DFT results

Compound & Space group & System & Method & Cell volume per atom [Å³/atom] & measured \\
\hline
Zr4Se3S & Pm-3m & - & r2SCAN meta-GGA & 19.9 & - \\
O3 Si1 Sn1 & R-3, no. 148 & - & DFT (PBEsol) & 13.5 & - \\
In2 Zn1 & I4/mcm, no. 140 & - & DFT (PBE) & 23.0 & - \\
Nb2CO & P-6m2 & - & CHGNet 0.3.0 (machine-learned potential) & 12.0 & - \\
orthorhombic nickel monosilicide & Pnma, no. 62 & - & MACE-MPA-0 (machine-learned potential) & 12.1 & volume = 12.10 Å³/atom (diffraction) \\
Ta3NbSe10 & Cm & - & DFT (PBEsol) & 27.5 & - \\
Pd1 Si4 Ti1 & Amm2, no. 38 & - & SevenNet-l3i5 (machine-learned potential) & 14.6 & - \\
Al1 N6 Sc5 & C2/m, no. 12 & - & DFT (PBEsol) & 10.8 & - \\
Hg1 O3 Si1 & C2/m, no. 12 & pressure: 2 GPa & DFT (PBE) & 11.9 & - \\
hafnium titanate & I-4m2, no. 119 & under biaxial strain of +1% in the (001) plane & PBE+U & 13.3 & - \\
Au2 Hf1 & I4/mmm, no. 139 & - & r2SCAN meta-GGA & 18.3 & - \\
CuPt-ordered In2PAs & - & - & DFT-LDA & 26.2 & - \\
Hg4 Se1 Te3 & P-43m, no. 215 & +1.6% [110] uniaxial strain & DFT-LDA & 32.4 & - \\
alpha-GeSe & Pnma & - & optB88-vdW & 25.0 & volume = 22.91 Å³/atom (diffraction) \\
tritin tetranitride & I-43d, no. 220 & pressure: 15 GPa & r2SCAN meta-GGA & 12.4 & - \\
InGa2AlO6 & Cm & +0.5% biaxial strain in the (100) plane & DFT (PBE) & 11.7 & - \\
Al3 In2 N1 P4 & Cm, no. 8 & - & MACE-MPA-0 (machine-learned potential) & 20.1 & - \\
Sr2HfSnO6 & P4/m & - & DFT (PBEsol) & 13.4 & - \\
beta-brass (CuZn) & Pm-3m, no. 221 & - & WC & 12.4 & volume = 12.77 Å³/atom (diffraction) \\
Bi2Te3 & R-3m & - & r2SCAN+rVV10 & 35.1 & volume = 33.95 Å³/atom (diffraction) \\
Ta3NbC4 & Cmmm & -2% uniaxial strain along [010] & rev-vdW-DF2 & 10.9 & - \\
Ba2 Cl1 P1 & R-3m, no. 166 & under biaxial strain of -1.5% in the (10-10) plane & DFT (PBEsol) & 33.3 & unstrained Ba2 Cl1 P1 (R-3m): volume = 35.15 Å³/atom (diffraction) \\
Ge5 Si1 Sn2 & Pm, no. 6 & +1.5% [100] uniaxial strain & DFT (PBEsol) & 25.4 & - \\
Al1 Ga2 Sb3 & C2/m, no. 12 & under biaxial strain of -2% in the (001) plane & DFT (PBEsol) & 22.0 & - \\